r²SCAN predicts that SnSc2Se4 in R-3m (remark: doubtful: it includes the strain energy of another functional's geometry) has a formation energy of -1.45 eV/atom.

r²SCAN predicts that η-Ti₃N₂ in No. 166 has a volume per atom of 11.1 Å³/atom.

PBEsol predicts that Y2Pt3CuAl2 in P3m1 has a formation energy of -1.00 eV/atom.

HSE06 gives monoclinic Co₂FeVTa₂ in No. 12 a bulk elastic modulus of 262 GPa.

r²SCAN predicts that trigonal Sn₂CuNiCo in No. 156 has a volume per atom of 15.5 Å³/atom.

PBEsol predicts that cubic CaSi₂ in No. 212 has a volume per atom of 21.0 Å³/atom. Measurements on CaSi2 (P-3m1) find a volume of 22.25 Å³/atom (diffraction).

HSE06 predicts that orthorhombic AlB₂N₃ in No. 44 has a computed direct band gap of 4.820 eV.

r²SCAN gives orthorhombic Pt₃SrO₆ in No. 65 a bulk elastic modulus of 201 GPa.